formula & space group & system & experiment & method & remark & result \\
\hline
ZrNb$_3$V$_8$ & P3m1, #156 & Va$_{Nb}^{0}$ (next to 4 Nb and 12 V), 36-atom supercell, referenced to the pure elements & - & DFT-r2SCAN & - & formation energy E$_f$ 5.7 eV \\
VPd$_3$Cu$_2$ & P4/mmm, #123 & - & - & DFT-PBEsol & - & cell volume per atom 13 Å^3/atom \\
La2Cu2Ga & P4/mbm & - & - & optB86b-vdW & doubtful: it includes the strain energy of another functional's geometry & formation enthalpy -0.3 eV atom⁻¹ \\
VCoGe & F-43m & - & - & GW (G0W0 from PBE) & - & theoretical bandgap energy 0.9 eV \\
chalcopyrite CdSiAs2 & I-42d & Rh substituting for Si, 1 in 8 & - & DFT-PBEsol & doubtful & total magnetization of the cell 0.403 μ_B; maximum local spin moment 0.131 μ_B \\
Li$_2$O(100) & P4$_2$/mnm, #136 & film thickness 10.7 Å & - & DFT-r2SCAN & - & EA 0.8 eV \\
TaO$_2$F & Imma, #74 & Hf$_{Ta}$, substitution level 1/8 & - & DFT-PBEsol & - & substitution energy 0.8 eV \\
HfTaW2Si2 & Fmm2 & (110) surface, 8.7 Å film & - & HISS & - & WF 4.1 eV \\
alpha-TiCu$_4$(100) & - & film thickness 8.7 Å & - & OFR2 & - & theoretical bandgap energy 0.0 eV \\
ordered Cs$_{0.2}$Rb$_{0.8}$I & Immm, #71 & - & - & DFT-PBEsol & without LO-TO splitting & highest Γ-point phonon frequency 85 cm⁻¹ \\
CaInVF$_6$ & P312, #149 & O$_{i}^{0}$, 27-atom supercell, referenced to the pure elements & - & DFT-r2SCAN & doubtful: it includes the strain energy of another functional's geometry & formation energy E$_f$ -2.1 eV \\
PtPdTe$_3$Se & P3m1, #156 & 2D sheet, 3L & - & HSE06+D3(BJ) & doubtful & WF 5.4 eV \\
stannite Cu$_2$CdSnSe$_4$ & I-42m, #121 & Ru$_{Cu}$, substitution level 1/8 & - & r2SCAN+D3(BJ) & doubtful: it includes the strain energy of another functional's geometry & substitution energy 2.2 eV \\
Ru$_2$CoNiGe$_4$(010) & Cm, #8 & film thickness 9.3 Å & - & HSEsol & - & WF 4.9 eV \\
BeV$_2$O$_6$ & C2, #5 & Va$_{O}^{0}$ (site 1 of 3), periodic cell with 36 atoms & - & r2SCAN+D3(BJ)-ATM & - & total magnetization of the cell 2 μ_B \\
ramsdellite-type TiO$_2$ & - & Re$_{Ti}$, substitution level 1/8 & - & r2SCAN+rVV10 & - & substitution energy 5.9 eV \\
gamma-InSe & R3m, #160 & 2D sheet, 2L & InSe (layered, R3m): electron affinity 4.45 eV (few layers) & PBEsol+D3 & - & EA 4.6 eV \\
MgRh$_2$Zn$_2$(100) & P4/mbm, #127 & film thickness 6.9 Å & - & DFT-PBEsol & - & WF 4.4 eV \\
AgLaO$_2$ & R-3m, #166 & - & - & revM11 & - & theoretical bandgap energy 9.3 eV \\
TiGeO4 & I-4m2 & (100) surface, 5.6 Å film & - & DFT (LDA) & - & theoretical bandgap energy 2.1 eV \\
D019 Ni$_3$In & - & - & - & r2SCAN+SOC & - & net spin moment 0.2 μB/atom \\
FeRu$_4$CoAl$_6$ & Amm2, #38 & - & - & DFT-r2SCAN & not the ground state & DOS near E$_F$ (about ±0.4 eV) 0.448 states/eV per atom; spin polarization near E$_F$ -24.18 %; maximum local spin moment 2.497 μ_B; enthalpy of mixing ΔH$_{mix}$ from the Cmmm end members Fe$_5$CoAl$_6$ and Ru$_5$CoAl$_6$ -40.64 meV/atom \\
SrNi2Ga9 & P6/mmm & In substituting for Ga (2-fold site), 1 in 18 & - & r2SCAN+SOC & doubtful: it includes the strain energy of another functional's geometry & substitution energy 0.6 eV \\
CuCNS & P63mc & Hf substituting for Cu, 1 in 8 & - & optB86b-vdW & - & total magnetization of the cell 3 μ_B; maximum local spin moment 1.114 μ_B \\
AgC4N3 & Ima2 & Pb substituting for Ag, 1 in 4 & - & rVV10 & - & unit-cell parameter a 7.920 Å; lattice parameter b 9.735 Å; lattice parameter c 6.635 Å; average of the 3 shortest interatomic distances from the doping site 2.580 Å; relative change in mean atomic volume 4.080 % \\
Zr$_3$InN$_2$ & P6$_3$/mmc, #194 & C$_{N}$, substitution level 1/12 & - & DFT-PBEsol & - & substitution energy 1.7 eV \\
RhPtPdSn & Pmmm, #47 & Pd$_{Pt}^{0}$, 32-atom supercell, referenced to the pure elements & - & r2SCAN+SOC & doubtful: it includes the strain energy of another functional's geometry & formation energy E$_f$ 0.0 eV \\
AgInZrTe$_3$(010) & P2$_1$/m, #11 & film thickness 10.2 Å & - & DFT (LDA) & - & WF 4.9 eV \\
Rb$_2$SrSn$_2$Se$_4$(010) & C2/m, #12 & film thickness 6.3 Å & - & HISS & - & theoretical min. direct gap 2.522 eV \\
ZrPt6Ag & P4/mmm & - & - & DFT-PBEsol & - & DOS near E$_F$ (about ±0.4 eV) 0.787 states/eV per atom \\
Ru$_2$CuAl$_6$ & C2/m, #12 & - & - & DFT-PBEsol & - & DOS near E$_F$ (about ±0.2 eV) 0.212 states/eV per atom \\
Hf$_2$TaFe & Fmmm, #69 & - & - & DFT-PBEsol & doubtful: it relaxed to a cell whose proportions differ from the given one's by over 8% & cell volume per atom 17 Å^3/atom \\